| compound | space group | system | theory | remark | result | experimental value |
|---|---|---|---|---|---|---|
| Zr$_2$Ag$_3$ | #139 | vanadium replacing Zr, 1 out of 10 | r2SCAN | - | cell length a 3.358 Å; c lattice constant 17.19 Å; avg. dopant–NN distance (14 neighbors) 3.155 Å; lattice volume change on a per-atom basis -1.355 % | - |
| MgCu2SiS4 | Pmn21 | Sc substituting for Cu, 1 in 8 | r2SCAN | - | cell length a 7.570 Å; length of lattice vector b 6.553 Å; c lattice constant 6.173 Å; avg. dopant–NN distance (4 neighbors) 2.509 Å; lattice volume change on a per-atom basis 2.699 % | - |
| La$_3$Ru$_2$ | #167 | - | r2SCAN | - | cell length a 7.267 Å; c lattice constant 18.78 Å | - |
| MgZrRuRh | P4mm | Li substituting for Mg, 1 in 8 | r2SCAN | - | cell length a 3.215 Å; c lattice constant 6.216 Å; avg. dopant–NN distance (14 neighbors) 2.920 Å; lattice volume change on a per-atom basis -0.749 % | - |
| La$_3$W$_2$N$_6$ | #139 | - | r2SCAN | - | cell length a 3.998 Å; c lattice constant 20.06 Å | - |
| Ti$_5$Al$_2$N$_3$ | #166 | Hf replacing Ti (site 2 of 3), 1 out of 20 | r2SCAN | - | cell length a 2.989 Å; c lattice constant 48.35 Å; avg. dopant–NN distance (3 neighbors) 2.170 Å; lattice volume change on a per-atom basis 1.080 % | - |
| Cu2HgSnTe4 | I-42m | Ni substituting for Sn, 1 in 4 | r2SCAN | - | cell length a 6.193 Å; c lattice constant 12.25 Å; avg. dopant–NN distance (4 neighbors) 2.501 Å | - |
| monoclinic barium iridium trioxide | #12 | - | r2SCAN | - | cell length a 10.03 Å; length of lattice vector b 5.758 Å; c lattice constant 15.15 Å; lattice parameter β (conventional cell) 104.1 ° | a = 10.018, b = 5.752, c = 15.187 Å (single crystal, 295 K, single-crystal XRD, on the paper's own axes) |
| Hf$_2$Pt$_9$Ga | #123 | - | r2SCAN | - | cell length a 3.982 Å; c lattice constant 11.89 Å | - |
| Pd3CuSe6 | R3 | - | r2SCAN | - | cell length a 6.432 Å; c lattice constant 16.76 Å | - |
| Zr2TiMo3N6 | P312 | S substituting for N, 1 in 18 | r2SCAN | doubtful: the cells may differ in a second way, such as a distortion that only some of them made, so their differences needn't come from the stated change | cell length a 5.149 Å; c lattice constant 5.747 Å; avg. dopant–NN distance (6 neighbors) 2.406 Å; lattice volume change on a per-atom basis 3.255 % | - |
| Sn2HfF8 | - | Pb substituting for Sn in a sheet, 1 in 8 | HSE06 | - | cell length a 7.544 Å; length of lattice vector b 9.867 Å; out-of-plane distance between the outermost atoms 3.071 Å; avg. dopant–NN distance (5 neighbors) 2.371 Å; per-atom area change ΔA/A$_0$ 1.135 % | - |
| CrTiSiN | R3m | - | r2SCAN | - | cell length a 2.929 Å; c lattice constant 19.01 Å; D$_{calc}$ 5.007 g/cm3; average nearest-neighbor distance 2.173 Å; smallest interatomic separation 1.987 Å | - |
| Ge$_2$SiN$_4$ | #160 | B replacing Si (4-fold site), 1 out of 4 | r2SCAN | - | cell length a 5.660 Å; c lattice constant 13.90 Å; avg. dopant–NN distance (4 neighbors) 1.731 Å; lattice volume change on a per-atom basis -1.897 % | - |
| Ti$_2$Sn | #194 | Bi replacing Sn, 1 out of 12 | r2SCAN | - | cell length a 4.741 Å; c lattice constant 5.622 Å; avg. dopant–NN distance (11 neighbors) 2.962 Å; lattice volume change on a per-atom basis 0.515 % | - |
| Sn$_3$PO$_4$F$_3$ | #146 | Si replacing P, 1 out of 4 | r2SCAN | - | cell length a 11.85 Å; c lattice constant 4.612 Å; avg. dopant–NN distance (4 neighbors) 1.632 Å; lattice volume change on a per-atom basis -2.311 % | - |
| NiNb$_2$S$_4$Se$_2$ | - | two-dimensional crystal | r2SCAN | - | cell length a 3.336 Å; length of lattice vector b 17.97 Å; out-of-plane distance between the outermost atoms 3.406 Å | - |
| MnPd$_3$Al$_4$ | #123 | Co replacing Mn, 1 out of 4 | PBEsol | - | cell length a 2.962 Å; c lattice constant 12.32 Å; avg. dopant–NN distance (8 neighbors) 2.479 Å; lattice volume change on a per-atom basis -0.542 % | - |
| Cr3Si4 | I4/mmm | Al substituting for Si (next to 6 Cr and 4 Si), 1 in 20 | r2SCAN | - | cell length a 3.025 Å; c lattice constant 17.81 Å; avg. dopant–NN distance (10 neighbors) 2.534 Å; lattice volume change on a per-atom basis 0.498 % | - |
| PbSnSe$_2$ | #2 | As replacing Se (next to 2 Pb and 4 Sn), 1 out of 12 | PBEsol | - | cell length a 4.244 Å; length of lattice vector b 7.298 Å; c lattice constant 11.24 Å; avg. dopant–NN distance (6 neighbors) 2.911 Å; lattice volume change on a per-atom basis -0.910 % | - |
| Pb5SnS5Se | P3m1 | Ge substituting for Sn, 1 in 4 | r2SCAN | - | cell length a 4.235 Å; c lattice constant 20.69 Å; avg. dopant–NN distance (6 neighbors) 2.888 Å; lattice volume change on a per-atom basis -0.036 % | - |
| Ru$_6$CoAg | #123 | - | r2SCAN | - | cell length a 3.774 Å; c lattice constant 7.580 Å | - |
| WRh$_3$ | #194 | Ga replacing W, 25% Ga substitution | r2SCAN | - | cell length a 5.450 Å; c lattice constant 4.350 Å; avg. dopant–NN distance (12 neighbors) 2.716 Å; lattice volume change on a per-atom basis -0.383 % | - |
| CrAl$_2$ | #63 | Sn replacing Al (next to 8 Al and 6 Cr), 1 out of 32 | r2SCAN | - | cell length a 3.144 Å; length of lattice vector b 13.10 Å; c lattice constant 4.157 Å; avg. dopant–NN distance (14 neighbors) 2.875 Å; lattice volume change on a per-atom basis 1.002 % | - |
| palladium diselenide | #205 | Ga replacing Pd, 1 out of 8 | r2SCAN | - | cell length a 6.262 Å; avg. dopant–NN distance (6 neighbors) 2.678 Å; lattice volume change on a per-atom basis 1.195 % | - |
| CaMg$_2$Cu$_4$ | #139 | - | r2SCAN | - | cell length a 6.600 Å; c lattice constant 5.407 Å; D$_{calc}$ 4.835 g/cm3; average nearest-neighbor distance 2.580 Å; smallest interatomic separation 2.426 Å | - |
| Ta$_4$Mo$_4$Si$_4$BC$_{11}$ | #156 | - | r2SCAN | - | cell length a 6.387 Å; c lattice constant 8.474 Å | - |
| ZnGePAs | I212121 | Sn substituting for Ge, 1 in 8 | r2SCAN | - | cell length a 5.565 Å; length of lattice vector b 5.603 Å; c lattice constant 11.04 Å; avg. dopant–NN distance (4 neighbors) 2.538 Å; lattice volume change on a per-atom basis 1.595 % | - |
| HfTiF6 | Fm-3m | - | PBEsol | - | cell length a 8.135 Å | - |
| germanium carbide | #156 | - | r2SCAN | - | cell length a 3.228 Å; c lattice constant 13.22 Å | - |
| Cu$_3$AsS$_4$ | #121 | In replacing As, 1 out of 4 | r2SCAN | - | cell length a 5.273 Å; c lattice constant 10.59 Å; avg. dopant–NN distance (4 neighbors) 2.443 Å; lattice volume change on a per-atom basis 1.517 % | - |
| calcium pyroantimonate | #74 | P replacing O (2-fold site), 1 out of 28 | HSE06 | - | cell length a 7.431 Å; length of lattice vector b 10.32 Å; c lattice constant 7.496 Å; avg. dopant–NN distance (2 neighbors) 2.376 Å; lattice volume change on a per-atom basis 3.019 % | - |